PET-OMat-S (machine-learned potential) run on Ta₂WC₃ in Cmcm finished: volume = 11.0 Å³/atom
PET-OMat-S (machine-learned potential) run on In₃TlSb₂Bi₂ in Cm finished: energy of formation = 0.01 eV/atom
PBEsol run on Zr₂GeSiO₈ in I4̄, ε_[001] = -3.6%, uniaxial (remark: doubtful) finished: hole mass (harmonic mean over directions) = 2.342 m_e
revPBE+D3(BJ) run on MgZnO₂ in P3m1, +2% (112̄0) biaxial strain finished: calculated smallest direct gap = 1.749 eV; vs experiment: MgZnO2 (alloy, P63mc): band gap 4.5 eV (film)